Calculated properties

Within HSE, Sb2InSn (P4/mmm) (-1% biaxial strain in the (001) plane) is found to have a calculated electronic band gap of 0.00 eV.
AlB3N3As (Pm) was studied in PET-OMAD-S (machine-learned potential) (remark: doubtful: it includes the strain energy of another functional's geometry), where its formation energy from the elements equals -0.62 eV/atom.
Within optPBE-vdW, vanadium ditelluride (R3m) (at 0.5 gigapascals) is found to have a calculated electronic band gap of 0.00 eV.
body-centered cubic nickel was studied in MEAM (force field), where its mean atomic volume equals 10.9 Å³/atom. When Ni (Fm-3m) is measured, the volume is 10.94 Å³/atom (293 K, diffraction).
Ta2Co6B (Fm-3m) (spins ferromagnetic) was studied in GGA-PBEsol, where its magnetic moment equals 0.09 μB/atom.
Cd2ZnS2Se (P3m1) (at 3 gigapascals) was studied in r²SCAN, where its CBM effective mass equals 0.15 m₀.
Within r²SCAN, Ca3Cu7MgZn (R3m) is found to have an electronic density of states near the Fermi level (within about 0.4 eV) of 0.458 states/eV per atom.
Within r²SCAN, Ti3GeO (Pm-3m) (at the lattice parameters of Ti3PbO) is found to have an elastic constant C44 of 51.36 GPa, a maximum site-projected spin moment of 0.873 Bohr magnetons, an isotropic Poisson ratio (VRH) of 0.202, a polycrystalline longitudinal elastic wave velocity vl of 5.581 km s⁻¹, a transverse sound velocity vt of the polycrystalline aggregate of 3.412 km s⁻¹ and a Debye temperature derived from elastic moduli of 450.8 K.
Within GGA-PBEsol, HfZrMoTiO8 (P222) is found to have a calculated electronic band gap of 0.00 eV.
tetragonal BaNi2As2 (I4/mmm) was studied in GGA-PBEsol, where its theoretical density equals 6.953 g cm⁻³, its ⟨dNN⟩ equals 2.541 Å, its unit-cell edge length a equals 4.062 Å, its c-axis length equals 11.71 Å and its average Ni-site bond length (4 nearest neighbors) equals 2.331 Å. As measured, BaNi2As2 (I4/mmm) has a = 4.136, c = 11.66 Å (ThCr2Si2 type, single crystal, 200 K, single-crystal neutron diffraction).
Within vdW-DF2, Zr6CN5 (C2/m) (-1% uniaxial strain along [010]) is found to have a mean atomic volume of 13.0 Å³/atom.
Ta2Nb2CN (P3m1) was studied in PET-OMAD-S (machine-learned potential), where its formation energy from the elements equals -0.78 eV/atom.
Sr2Zr3O8 (C2/m) was studied in r²SCAN, where its orientationally averaged effective hole mass (harmonic average) equals 2.255 m₀.
Within r²SCAN, TiNb3CN3 (R3m) ((10-10) biaxial strain, ε = -1.5%) is found to have a unit-cell edge length a of 3.124 Å, a c-axis length of 30.01 Å, a theoretical density of 7.578 g cm⁻³, a ⟨dNN⟩ of 2.144 Å, a d_min(Ti–first shell) of 2.075 Å and a longest center-to-vertex distance in the Ti coordination polyhedron of 2.214 Å.
Within LDA, carbon tetraiodide (C2/c) (at 8 gigapascals) is found to have a calculated lowest direct bandgap of 0.885 eV.
Within r²SCAN, Pb3ZnS2Se2 (R3m) is found to have a calculated lowest direct bandgap of 1.003 eV.